Computed values

Crystal & Space group & System & Theory & Remark & Result & lab value \\
\hline
HfMoB2 & Amm2 & - & OFR2 & - & density of states within about 0.2 eV of the Fermi energy 0.149 states/eV per atom & - \\
defect chalcopyrite MnGa2Se4 & - & -1.2% (001) biaxial strain & HSE06 hybrid DFT & without LO-TO splitting & highest Γ-point phonon frequency 253 cm⁻¹ & unstrained MnGa2Se4 (I-4): highest zone-centre phonon = 255.3 cm⁻¹ (single crystal, 295 K, polarised Raman) \\
CsHg2InSe4 & I222 & - & PET-MAD-S 1.6+D3(BJ) (machine-learned potential) & - & V/N 33.5 A^3/atom & - \\
Ba4N2HI & R-3m & - & r²SCAN+D3(BJ)-ATM & - & orientationally averaged effective hole mass (harmonic average) 1.341 m_e & - \\
GaP & P42/mnm & - & DFT-LDA & - & energy difference ΔE with respect to the zincblende phase 93.63 meV/atom & - \\
RbSnH2 & C2 & - & DFT (PBEsol) & - & softest optical mode frequency at q = 0 (negative if unstable) 44.86 cm⁻¹; average high-frequency dielectric constant 4.035; orientationally averaged refractive index in the long-wavelength limit 2.009 & - \\
LiRh2Al & Fm-3m & at the lattice parameters of MnRh2Al & PET-OMat-S (machine-learned potential) & - & softest optical mode frequency at q = 0 (negative if unstable) 147.1 cm⁻¹ & - \\
Ta2CoRu5 & I4/mmm & - & DFT-LDA & - & density of states within about 0.4 eV of the Fermi energy 1.075 states/eV per atom; ΔH_mix relative to TaCo3 (Pm-3m) and TaRu3 (Pm-3m) 21.78 meV/atom & - \\
cubic antiperovskite Ca3GeO & Pm-3m & - & HSE06 hybrid DFT & - & calculated electronic band gap 0.53 eV & Ca3GeO (Imma): band gap = 0.8 eV (powder, diffuse reflectance) \\
GaB2NAs2 & P3m1 & - & r2SCAN meta-GGA & - & calculated electronic band gap 0.25 eV & - \\
K2CaCdBi2 & P-4m2 & at the lattice parameters of K2CaCdSb2 & HSE06 hybrid DFT & - & calculated E_g^dir 0.775 eV & - \\
Cd2AsI & I-42d & - & r²SCAN+D3(BJ) & - & CBM effective mass 0.11 m_e & - \\
Al3P2As & P3m1 & at 1 GPa & r2SCAN meta-GGA & - & cell parameter a 3.902 angstrom; lattice constant c 9.559 angstrom; crystal density 2.869 g cm⁻³; average nearest-neighbor distance 2.373 angstrom; minimum first-shell distance around As 2.414 angstrom; maximum first-shell As–neighbour separation r_max 2.443 angstrom & - \\
BaBiAs & P21/m & - & DFT (PBEsol) & - & ΔH_f -0.77 eV atom⁻¹ & - \\
ZnAsS3 & C2/m & at the lattice parameters of ZnPS3 & r²SCAN+D3(BJ) & - & softest optical mode frequency at q = 0 (negative if unstable) 58.31 cm⁻¹ & - \\
WVSi2C4 & P3m1 & - & DFT (PBEsol) & - & B_0 228 GPa & - \\
PtMg2 & Fm-3m & - & PET-OMat-S (machine-learned potential) & - & highest phonon frequency at q = 0 for the cell used in the calculation 280.4 cm⁻¹ & - \\
RbK3Po2 & P-4m2 & - & PET-MAD-S 1.6 (machine-learned potential) & - & G_VRH 6.57 GPa; Young's modulus (Voigt–Reuss–Hill average) 16.67 GPa; highest phonon frequency at q = 0 for the cell used in the calculation 143.4 cm⁻¹; ΔH_mix relative to K2Po (Fm-3m) and Rb2Po (Fm-3m) 6.672 meV/atom; Hill-averaged Poisson ratio 0.269; polycrystalline longitudinal sound velocity 2.454 km/s & - \\
Bf-TiB & - & - & r2SCAN meta-GGA & - & density of states within about 0.4 eV of the Fermi energy 0.517 states/eV per atom & - \\
ScKTe2 & R3m & - & SevenNet-0 (machine-learned potential) & - & G_VRH 4.79 GPa; Young's modulus (Voigt–Reuss–Hill average) 13.43 GPa; elastic modulus C11 35.22 GPa; elastic modulus C12 13.84 GPa; elastic modulus C13 14.81 GPa; elastic modulus C33 50.99 GPa & - \\
SrCa3Li2 & P4mm & on the lattice of SrCa3Zn2 & DFT (PBEsol) & - & electrical resistivity at 300 K 19.6 micro-ohm cm & - \\
NbTaSi2C4 & P3m1 & -2.4% strain applied along the [11-20] axis & DFT (PBEsol) & - & density of states within about 0.2 eV of the Fermi energy 0.392 states/eV per atom; strain energy 7.379 meV/atom; uniaxial normal stress (compression negative) -8.137 GPa & - \\
KLuSe2 & P-3m1 & +2% (10-10) biaxial strain & r2SCAN meta-GGA & - & static dielectric constant κ 12.0 & - \\
TiMnRhGe & F-43m & - & HSEsol & - & calculated electronic band gap 1.05 eV & - \\
Na3PTe4 & I-43m & - & HSE06 hybrid DFT & - & calculated E_g^dir 0.468 eV & - \\
MgCd5Se4Te2 & P31m & - & DFT (PBEsol) & - & ΔH_f -0.60 eV atom⁻¹ & - \\
Mg3Sn3S4Se2 & P3m1 & - & PET-OMat-S (machine-learned potential) & - & elastic modulus C44 40.90 GPa; Hill-averaged Poisson ratio 0.271; polycrystalline longitudinal sound velocity 4.761 km/s; polycrystalline transverse sound velocity 2.668 km/s; Θ_D (elastic) 314.3 K & - \\
ordered In0.75Ga0.25N & I-42m & - & r2SCAN meta-GGA & - & cell parameter a 4.883 angstrom; lattice constant c 9.721 angstrom; crystal density 6.737 g cm⁻³; average nearest-neighbor distance 2.041 angstrom; minimum first-shell distance around In 2.158 angstrom; maximum first-shell In–neighbour separation r_max 2.174 angstrom & - \\
Mg3HgSSe3 & Amm2 & - & HSE06 hybrid DFT & - & calculated electronic band gap 2.18 eV & - \\
ScZr2Ge6 & P6/mmm & - & optB88-vdW & doubtful: it includes the strain energy of another functional's geometry & ΔH_f -0.12 eV atom⁻¹ & - \\
ZrTiPd & P4/nmm & - & HSE06 hybrid DFT & - & softest optical mode frequency at q = 0 (negative if unstable) 82.48 cm⁻¹ & - \\
HfZrPtSe6 & P3m1 & -0.5% biaxial strain in the (0001) plane & optPBE-vdW & - & strain energy 0.569 meV/atom; average of the two in-plane principal stresses (tension taken as positive) -0.692 GPa & - \\